| crystal | space group | case | lab value | theory | remark | result |
|---|---|---|---|---|---|---|
| CoSe | P6₃/mmc, hexagonal | - | - | PW91 | - | density of states within about 0.2 eV of the Fermi level 0.964 states/eV per atom; mean Fermi velocity 3.271 10⁵ m/s; spin polarisation near the Fermi level 3.49 % |
| Mg2CdZnO4 | P3m1 | P3m1 order with 20% unlike pairs | - | r2SCAN | - | volume 12.9 Å³/atom |
| TiPbN₂ | R3̄m, rhombohedral | at a pressure of 8 GPa | - | PET-OMat-S (machine-learned potential) | - | volume 12.7 Å³/atom |
| PbLa₃ | Pm3̄m, cubic | - | - | PBE | doubtful | mean Fermi velocity 2.989 10⁵ m/s |
| PtCoFe₆ | P4/mmm, tetragonal | +1% biaxial strain parallel to (001) | - | PBEsol | - | density of states within about 0.2 eV of the Fermi level 0.627 states/eV per atom; spin polarisation near the Fermi level -39.82 %; largest spin moment on one atom 2.700 μB; energy relative to the unstrained cell 1.293 meV/atom; mean in-plane stress, positive in tension 1.895 GPa |
| MoWO₆ | P4/n, tetragonal | - | - | vdW-DF-cx | without LO-TO splitting | highest zone-center phonon 1026 cm-1 |
| Mo₃NbS₈ | Pmm2, orthorhombic | - | - | r2SCAN+D3(BJ) | - | density of states within about 0.4 eV of the Fermi level 0.222 states/eV per atom |
| thortveitite-type Mn2P2O7 | C2/m | -0.5% biaxial strain in the (100) plane | unstrained Mn2P2O7 (C2/m): volume 11.45 Å³/atom (diffraction) | LDA | - | volume 11.0 Å³/atom |